* molybdenum phosphide (MoP) (space group P6_3/mmc, No. 194), (10-10) biaxial strain, ε = +3%: PET-MAD-S 1.6 (machine-learned potential) average volume per atom 15.0 Å³/atom [expt.: unstrained MoP (P-6m2): volume = 14.35 Å³/atom (diffraction)]
* SbTaSe4 (space group Cmmm, No. 65): GGA-PBEsol E_form -0.30 eV per atom
* SrCaAlTaO6 (space group F-43m, No. 216): GGA-PBEsol E_form -3.17 eV per atom
* RuCoGa2 (space group Fm-3m): GGA-PBEsol lattice parameter a 5.847 Å, crystallographic density Dx 9.951 g/cm^3, mean nearest-neighbour distance 2.532 Å
* ordered CdSe0.5S0.5 (space group P-4m2, No. 115): PBE+D3(BJ) me* 0.09 m0
* KLaTiO4 (space group P4/nmm), -2% biaxial strain in the (001) plane: GGA-PBEsol strain energy 6.310 meV atom⁻¹, average in-plane normal stress (+ tensile, − compressive) -3.518 GPa
* K5CsS6 (space group Amm2, No. 38): r²SCAN calculated bandgap 1.79 eV
* beta-molybdenum disilicide (space group P6_222, No. 180), +2.4% [1-100] uniaxial strain: DFT-LDA (remark: without LO-TO splitting) highest-frequency Γ mode without LO–TO splitting 424 cm⁻¹ [expt.: unstrained MoSi2 (I4/mmm): highest zone-centre phonon = 440 cm⁻¹ (Raman scattering)]
* Ni2CuZn3 (space group P4/mmm, No. 123), (110) biaxial strain, ε = -2%: GGA-PBEsol strain perpendicular to the (110) plane 1.935 %
* Heusler TiFe2Sn (space group Fm-3m, No. 225), (001) in-plane biaxial strain of -2.4%, no out-of-plane cell relaxation: GGA-PBEsol frequency of the lowest Γ-point optical mode (negative values denote imaginary frequencies) 243.4 cm⁻¹
* Ta3Mo3ZnGe (space group R3, No. 146), +2.4% [0001] uniaxial strain: GGA-PBE average volume per atom 16.3 Å³/atom
* NbPI (space group P-6m2, No. 187): DFT-LDA average volume per atom 21.5 Å³/atom